Calculated properties

BaSe (space group Fm-3m), keeping the BaS lattice; DFT-r2SCAN; bulk elastic modulus: 59 GPa [observed: unstrained BaSe (Fm-3m): bulk modulus 43.4 GPa]
Ba2ZrSnSe6 (space group P4/mmm); MACE-MPA-0 (machine-learned potential); bulk elastic modulus: 40 GPa